Simulation summary

1. Rb2TeI6 (Fm-3m): HSE06, corrected for spin-orbit coupling heat of formation -0.8 eV/atom
2. Ru2Si3 (Pbcn): rev-vdW-DF2 heat of formation -0.6 eV/atom
3. cubic Laves phase Ir2Ho: PBE heat of formation -0.8 eV/atom
4. scheelite-type WCaO4: B3LYP theoretical electronic band gap 6.0 eV
5. γ-InSe (R3m): r2SCAN volume per atom 31 Å³ per atom
6. wurtzite BeO (P63mc): LAK longitudinal sound velocity 12.2 km/s, transverse sound velocity v_t 7.55 km/s, Θ_D 1298 K; vs measured: longitudinal speed of sound = 12.16 km/s (298 K), transverse speed of sound = 7.41 km/s (298 K), Debye temperature = 1173 K
7. zircon-type VTbO4: revPBE+D3 G (polycrystalline average) 48.3 GPa, E (polycrystalline average) 129 GPa, Poisson's ratio of a randomly oriented polycrystal 0.337, second-order elastic constant C11 244 GPa, second-order elastic constant C12 45.2 GPa, second-order elastic constant C13 82.1 GPa; vs measured: C11 = 240 GPa, C12 = 55 GPa
8. Tl4Ta2S11 (P-1), on the r2SCAN+rVV10 structure: G0W0@r2SCAN, plus r2SCAN's shift by spin-orbit coupling theoretical electronic band gap 2.4 eV
9. paramelaconite (Cu4O3): PBEsol lattice parameter a 5.804 Å, lattice constant c 9.775 Å; vs measured: a = 5.84, c = 9.93 Å (paramelaconite, tetragonal)
10. Pb5Ge3O11 (P3): r2SCANh theoretical electronic band gap 3.5 eV; vs measured: band gap = 3.2 eV (single crystal, approximate)
11. C15 V2Ta: BLYP bulk elastic modulus 184 GPa; vs measured: bulk modulus = 200 GPa (C15, at low temperatures)
12. Cu3MgO6H6Cl2 (P-3m1): revTPSS longitudinal sound velocity 4.93 km/s, transverse sound velocity v_t 2.80 km/s, Θ_D 414 K
13. Th3N4 (R-3m): optB86b-vdW theoretical electronic band gap 1.4 eV; vs measured: band gap = 1.7 eV
14. AlB2-type MgB2 (P6/mmm): PET-MAD (a learned potential that was trained on r2SCAN), at its own relaxed structure and not DFT's volume per atom 9 Å³ per atom; vs measured: volume = 9.68 Å³/atom (diffraction)
15. orpiment (As2S3) (P2_1/c), on the r2SCAN+rVV10 structure: TASK theoretical minimum direct band gap 2.86 eV; vs measured: As2S3 (phase not stated): smallest direct gap = 2.8 eV (single crystal, absorption)
16. orthorhombic SiSe2, on the r2SCAN+rVV10 structure: G0W0@r2SCAN, plus r2SCAN's shift by spin-orbit coupling theoretical minimum direct band gap 3.73 eV
17. ZnEu2BaO5 (Pnma): HSEsol Eu spin moment 5.89 μ_B
18. crocoite (CrPbO4): r2SCAN+rVV10, corrected for spin-orbit coupling heat of formation -1.7 eV/atom; vs measured: formation enthalpy = -930.9 kJ/mol (298.15 K)
19. Sr4V2O4(Se2O5)(SeO3)4 (Fdd2): MS2 heat of formation -1.8 eV/atom
20. CuB2O4 (I-42d), on the r2SCAN structure: r2SCAN with independent particles and HSE06's gap, where absorption reaches 1 per μm theoretical E_g,opt 3.87 eV; vs measured: band gap = 4.0 eV (tetragonal, single crystal, optical absorption)
21. FeGdO3 (Pnma): LAK (remark: without LO-TO splitting) highest-frequency Γ mode without LO–TO splitting 630 cm-1; vs measured: highest zone-centre phonon = 640.5 cm⁻¹ (powder, 80 K, Raman)
22. B20 FeGe: PBE Fe spin moment 1.15 μ_B; vs measured: ordered moment = 1 μB (cubic B20, for Fe, quoted from earlier work)
23. Fe2As (P4/nmm): BEEF-vdW heat of formation 0.0 eV/atom
24. ZrS3 (P2_1/m): HSE06 (remark: the highest polar mode's) TO(Γ) frequency 556 cm-1